DFT results

compound & symmetry & case & measured & theory & mean atomic volume [Å3/atom] \\
\hline
zirconium(III) nitride (ZrN) & P6$_{3}$/mmc & -1.5% biaxial strain in the (11-20) plane & unstrained ZrN (Fm-3m): volume = 11.99 Å³/atom (diffraction) & WC & 11.5 \\
AlB2-type magnesium diboride & P6/mmm & at 3 GPa & MgB2 (P6/mmm) at ambient pressure: volume = 9.68 Å³/atom (diffraction) & PET-OMAD-S (machine-learned potential) & 9.3 \\
alpha-Ga$_{4}$GeO$_{8}$ & - & - & volume = 10.84 Å³/atom (diffraction) & PBEsol & 10.9 \\
HfN$_{2}$Ta & P-6m2 & - & - & MACE-MPA-0 (machine-learned potential) & 11.1 \\
LiPt$_{2}$ & Fd-3m & - & volume = 18.29 Å³/atom (diffraction) & PET-OMat-S (machine-learned potential) & 17.1 \\
Fe2Co3Ni3 & P-4m2 & - & - & EAM (force field) & 11.2 \\
inverse spinel magnesium gallium oxide & Imma & +1.5% uniaxial strain along [001] & - & GFN1-xTB (tight binding) & 10.7 \\
dilithium tungstate (Li$_{2}$WO$_{4}$) & Fd-3m & - & Li2WO4 (C2/c): volume = 10.36 Å³/atom (diffraction) & SevenNet-l3i5 (machine-learned potential) & 11.4 \\
Hf2ZrNbO8 & Pmm2 & -0.75% uniaxial strain along [100] & - & SevenNet-l3i5 (machine-learned potential) & 11.4 \\
Mn3TlO4 & Fm-3m & - & - & PBE+U & 14.2 \\
AlGaO$_{3}$ & Pm-3m & - & - & RPBE & 10.1 \\
ordered Cd$_{0.25}$Hg$_{0.75}$Te & P-4m2 & - & - & WC & 34.8 \\
ordered Hf$_{0.5}$Ti$_{0.5}$O$_{2}$ & I-4m2 & - & - & revPBE & 13.2 \\
C$_{4}$Si$_{3}$Ta & Cm & - & - & GFN1-xTB (tight binding) & 11.3 \\
rock-salt NbC & Fm-3m & +1.6% biaxial strain in the (001) plane & unstrained NbC (Fm-3m): volume = 11.16 Å³/atom (diffraction) & SCAN & 11.4 \\
γ′-GaNi$_{3}$ & - & - & - & PBEsol & 11.0 \\
MgO & Fm-3m & -1.6% biaxial strain in the (001) plane & unstrained MgO (Fm-3m): volume = 9.35 Å³/atom (300 K, diffraction) & PBE & 9.4 \\
O$_{5}$SnW & Amm2 & - & - & MACE-MPA-0 (machine-learned potential) & 14.5 \\
AsNb$_{3}$P$_{2}$ & Cm & Cm order with 25% unlike pairs & - & PBE & 16.5 \\
AlIrRuTi & P4mm & +1.5% uniaxial strain along [001] & - & PBEsol & 13.9 \\
zinc-blende gallium monoarsenide & F-43m & - & volume = 22.59 Å³/atom (diffraction) & PBE & 24.2 \\
C15 ScAl2 & Fd-3m & - & - & r2SCAN & 18.0 \\
LuO$_{3}$Sc & P3m1 & - & - & PBE & 11.8 \\
CMoNTi & P3m1 & -1% uniaxial strain along [0001] & - & PBE & 10.3 \\